In experiments on HgTe (F-43m), the volume is 33.85 Å³/atom (diffraction). We ran SevenNet-0 (machine-learned potential) on HgTe in No. 136 and found that its atomic volume is 39.0 Å^3/atom. We ran DFT-PBEsol on Na3InP2 in Ibam (-3% biaxial strain in the (001) plane, other dimensions held) (remark: without LO-TO splitting) and found that its highest-frequency Γ mode without LO–TO splitting is 299 1/cm. When WCuAl4 in No. 123 is calculated with DFT-PBEsol, the atomic volume is 16.9 Å^3/atom. We ran DFT (LDA) on CaInI3 in Cmcm and found that its calculated E_g is 2.52 eV. We ran DFT-PBEsol on Hf2Zr4Ni5Ru in I4mm and found that its DOS within ~0.4 eV of E_F is 0.994 states/eV per atom and its highest zone-center phonon frequency of the computed cell is 214.4 1/cm. We ran r2SCAN+rVV10 on Ru3Rh2Ag in P3m1 and found that its atomic volume is 14.0 Å^3/atom. When CuInSiSe4 in I-4 is calculated with DFT-PBEsol (remark: doubtful), the static dielectric constant is 11.7. We ran LC-ωPBE on Hg6S5Te in No. 156 and found that its calculated E_g is 3.72 eV. We ran hybrid DFT (HSE06) on TlInRuH6 in No. 149 (remark: doubtful) and found that its m_h* (harmonic average over directions) is 2.318 m_e. When LaNiON in No. 47 is calculated with optB88-vdW, the DOS within ~0.4 eV of E_F is 0.583 states/eV per atom. We ran RPA@r2SCAN on B2PSb in No. 160 and found that its formation energy is 0.03 eV atom⁻¹. When Pb2Nb2O7 in No. 12 is calculated with DFT-PBEsol, the atomic volume is 14.8 Å^3/atom.